First-principles data

At the MACE-MPA-0 (machine-learned potential) level, MnIrSi2 (C2/m) shows a second-order elastic constant C44 of 76.71 GPa, a Voigt-Reuss-Hill Poisson ratio ν_VRH of 0.363, an aggregate compressional wave velocity VP of 5.600 km/s, a shear sound speed (polycrystalline) of 2.594 km/s and a Debye temperature derived from elastic moduli of 381.1 K.

According to HISS, a (010) slab of alpha-osmium tetraphosphide (t_film = 18.7 Å) has an ionization potential of 6.06 eV.

According to HSE06, a (100) slab of tetragonal FeNbGe2 (#129) (t_film = 3.6 Å) (remark: doubtful) has a work function Φ of 4.22 eV.

According to HSE06, a Ru_Si center in beta-yttrium pyrosilicate (1-in-6 replacement) has a theoretical widest band gap in the vicinity of the Fermi level of 3.127 eV and a theoretical HOMO-LUMO gap of 3.127 eV.

According to PBEsol, a neutral Li vacancy in LiScTi2O6 (Pmc21) (40-atom cell) has a total spin magnetic moment of the cell of 1 μ_B and a maximum local spin moment of 0.322 μ_B.

According to HSEsol, a (110) slab of tetragonal Hf3Zn2In (#123) (t_film = 8.5 Å) has a work function Φ of 3.99 eV.

According to r²SCAN, a (110) slab of tetragonal Ta2MnFe (#123) (t_film = 8.6 Å) has a theoretical band gap Eg of 0.00 eV.

Experiment gives SnO2 (P42/mnm) an electron affinity of 4.8 eV. According to r²SCAN, a (001) slab of cubic SnO2 (tin dioxide) (#227) (t_film = 9.0 Å) has an E_vac − E_CBM of 4.91 eV.

At the r²SCAN level, a (11-20) slab of trigonal MgPbSnSe3 (#156) (t_film = 10.3 Å) shows an E_vac − E_CBM of 3.71 eV.

At the MACE-MPA-0+D3(BJ) (machine-learned potential) level, a sheet of monoclinic HfPt2S3Se3 (#8) (layer count 2) shows a cleavage energy Ecl of 0.59 J m-2.

According to r²SCAN, trigonal VTaCSi (#164) has an average DOS within approximately ±0.4 eV of the Fermi level of 0.405 states/eV per atom.

At the HSE12s level, orthorhombic HfZr2Co (#36) shows a volume per atom of 19.9 Å³/atom.

At the r2SCAN+rVV10 level, a sheet of Li2OsCl6 (R-3) (2 layers) shows an average distance from each atom to its closest neighbor of 2.379 Å, a z_max − z_min of the atomic positions of 8.400 Å and an average interlayer spacing of 5.712 Å.

According to r²SCAN, Ta substituting for Cr in rock-salt CrN (Fm-3m) (1 in 16) (remark: not the ground state) has an average DOS within approximately ±0.4 eV of the Fermi level of 0.192 states/eV per atom, a spin polarization near the Fermi level of 16.55 % and a maximum local spin moment of 2.843 μ_B.

According to HSE06, a neutral Y_Rh center in orthorhombic Y5Rh2Pt (#69) (32 atoms/cell) has an average DOS within approximately ±0.4 eV of the Fermi level of 0.765 states/eV per atom.

Experimentally, K2NiF4 (I4/mmm) has a volume of 15.06 Å³/atom (diffraction). According to r2SCAN+rVV10, K2NiF4 (I4/mmm) (remark: not the ground state) has a volume per atom of 14.7 Å³/atom.

According to LDA, orthorhombic Ca2AsH (#63) has a theoretical widest band gap in the vicinity of the Fermi level of 0.915 eV and a theoretical HOMO-LUMO gap of 0.915 eV.

At the r2SCAN+D3(BJ) level, monoclinic Mg2Zn5O7 (#12) shows a theoretical widest band gap in the vicinity of the Fermi level of 2.321 eV and a theoretical HOMO-LUMO gap of 2.321 eV.

At the HSE12s level, a (110) slab of tetragonal HfGeO4 (hafnium germanate) (#141) (t_film = 11.8 Å) shows an E_vac − E_CBM of 3.59 eV.

According to HSE06, a (010) slab of orthorhombic Y2Se2Te (#71) (t_film = 8.4 Å) has an ionization potential of 5.79 eV.

At the evGW@r2SCAN level, monoclinic Zn3AsCl3 (#6) shows a theoretical widest band gap in the vicinity of the Fermi level of 3.004 eV and a theoretical HOMO-LUMO gap of 3.004 eV.

At the HSE06 level, a neutral Sb_Ag center (site 5 of 6) in orthorhombic Ag11CuSn3Sb (#25) (32 atoms/cell) shows an average DOS within approximately ±0.4 eV of the Fermi level of 0.228 states/eV per atom.

According to HSE06, a Nb_V center (site 1 of 2) in orthorhombic CaV3Sb4 (#69) (1-in-12 replacement) has an average DOS within approximately ±0.4 eV of the Fermi level of 0.559 states/eV per atom.

According to HSE06, a (110) slab of tetragonal HfZr5In4 (#123) (t_film = 8.8 Å) has a theoretical band gap Eg of 0.00 eV.

At the PBEsol level, a (101) slab of tetragonal Hf4TiZn5 (#123) (t_film = 9.5 Å) shows a work function Φ of 4.08 eV.

At the HSE06 level, triclinic In5Ga3P8 (#1) shows a theoretical widest band gap in the vicinity of the Fermi level of 1.677 eV and a theoretical HOMO-LUMO gap of 1.677 eV.

At the LDA level, Pb substituting for Sc in zircon-type ScVO4 (I41/amd) (1 in 6) (remark: doubtful) shows a total spin magnetic moment of the cell of 0.407 μ_B and a maximum local spin moment of 0.173 μ_B.

According to LDA, hexagonal close-packed rubidium has an average DOS within approximately ±0.4 eV of the Fermi level of 0.752 states/eV per atom.

At the r2SCAN+D4 level, the (001) surface of GaAlP2 (P21/m) (12.9 Å film) shows an E_vac − E_CBM of 3.81 eV.

According to r²SCAN, orthorhombic CoNi3In12 (#38) has a ΔHf of -0.08 eV per atom.

At the SCAN+rVV10 level, tetragonal Ni2AgSi (#123) (remark: doubtful: it includes the strain energy of another functional's geometry) shows a ΔHf of -0.28 eV per atom.

According to LDA, a sheet of monoclinic Bi2Sb4SeTe8 (#12) (layer count 2) has an E_vac − E_CBM of 4.67 eV.